Within vdW-DF3-opt2, SrAl2O4 (P21) is found to have a cell volume per atom of 13.7 Å³ per atom. As measured, it has a volume of 13.71 Å³/atom (diffraction).
rhombohedral BiFeO₃ (#161) was studied in r²SCAN+D3, where its K_0 equals 118 GPa. In the lab, it shows a bulk modulus of 100 GPa (powder, synchrotron XRD in a diamond anvil cell at room temperature).
Within PBEsol, harmonic, on the crystal relaxed again in that, SrFe₁₂O₁₉ (#194) (remark: relaxed again to a volume 10% smaller than its ground state's; without LO-TO splitting) is found to have a maximum zone-center phonon frequency (no LO-TO splitting) of 634 cm-1. In experiments on SrFe12O19 (hexagonal M-type hexaferrite, P63/mmc), the highest zone-centre phonon is 734 cm⁻¹ (film, 300 K, Raman).
Within vdW-DF3-opt2, LiEuPSe₄ (#40) is found to have a calculated smallest valence-to-conduction band separation at the same k-point of 0.07 eV. When it is measured, the optical gap is 2.0 eV (at an unstated temperature).
La4Ni3O10 (Cmce) was studied in r²SCAN+D4, where its net magnetization equals 0.24 Bohr magnetons per atom.
TiCl₄ (#14) was studied in vdW-DF-cx, where its unit cell dimension a equals 9.918 Å, its b equals 6.662 Å, its unit-cell parameter c equals 9.943 Å and its β equals 102.23 deg.
CsSbSe₂ (#14) was studied in SCAN, where its calculated smallest valence-to-conduction band separation at the same k-point equals 1.60 eV.
Within MS2, dolomite CaMg(CO3)2 (R-3) is found to have a K_0 of 97 GPa. In experiments on it, the bulk modulus is 94.9 GPa (dolomite).